DFT results

With r²SCAN, we obtain for kappa-Hf₉Mo₄Si a ΔH_f of -0.23 eV/atom.
Calculations on cobalt rhodium oxide (Co₂RhO₆) [P3̄1m, no. 162] (double counting: fixed, kelvin: 600) with PBEsol+DMFT at 600 K with a fixed double counting, paramagnetic yield a charge gap of the paramagnetic DMFT solution of 0.0 eV, a DMFT mass enhancement of 1.5, a Sommerfeld coefficient γ per formula unit from DMFT of 40.0 mJ/(mol K²), a largest dynamically screened local magnetic moment along a single axis in the paramagnetic phase (DMFT) of 0.5 μB and a maximum instantaneous local moment along a single axis (DMFT) of 1.53 μB.
Measurements on PdPS (Pbcn) find a band gap of 1.4 eV (single crystal, 300 to 450 K, thermal gap, twice the activation energy, resistivity vs temperature). Measurements on PdPS (PdPS type, Pbcn) find a density of 5.23 g/cm³ (298 K, X-ray density). Calculations on PdPS (palladium phosphide sulfide) [C2/c, no. 15] with HSEsol yield a calculated minimum direct band gap of 2.24 eV, a density of 5.17 g cm⁻³ and a decomposition energy ΔE_d (compound minus competing phases) of -64 meV/atom.
In the lab, LiAlSiO4 (low eucryptite) shows a density of 2.63 g/cm³. Calculations on LiAlSiO4 [Pc] with HSE yield a calculated minimum direct band gap of 6.99 eV, a density of 2.58 g cm⁻³ and a decomposition energy ΔE_d (compound minus competing phases) of 44 meV/atom.
In experiments on Ag2HgO2 (P41212), the volume is 16.05 Å³/atom (diffraction). With r2SCAN+rVV10, we obtain for silver mercury oxide (Ag₂HgO₂) [P4₁2₁2, no. 92] a mean atomic volume of 15.7 Å³ per atom.
With r2SCAN+rVV10, we obtain for cesium potassium rhodium fluoride (Cs₂KRhF₆) [Fm3̄m, no. 225] a ΔH_f of -2.71 eV/atom.
With r2SCAN+U, we obtain for BaSr2Mn3O9 [P4/mmm] a magnetic moment of 0.00 μ_B/atom.
With r²SCAN, we obtain for Nd2CuO4 [Cmce] a largest altermagnetic splitting between spin-up and spin-down bands of 0.06 eV, a mean altermagnetic spin-splitting energy ⟨ΔE⟩ of 0.007 eV and a stabilization energy of the best altermagnetic state over the best non-altermagnetic state of 0.0 meV per magnetic atom.
Calculations on Al₃SbSe₄ [P2₁/m, no. 11] with DD-r2SCANH with spin-orbit coupling yield a bandgap difference (lowest direct − fundamental, DD-r2SCANH) of 0.59 eV.
Calculations on the Sc-Ni-Cu-Au compound ScNi₂CuAu₂ [Cm, no. 8] with r²SCAN yield a mean atomic volume of 14.5 Å³ per atom.
With GGA-PBE, we obtain for Sr₂EuI₄Cl₂ [C2/c, no. 15] a calculated energy band gap of 1.34 eV.
Calculations on sodium ruthenium tantalum oxide (Na₂RuTaO₆) [P2₁/c, no. 14] (j: 0.88, double counting: following, kelvin: 600) with PBEsol+DMFT at 600 K with J = 0.88 eV yield a share of the density of states projected onto magnetic ions at the poorer gap edge in dynamical mean-field theory (0 if there is no gap or a wide band sets it) of 46 %.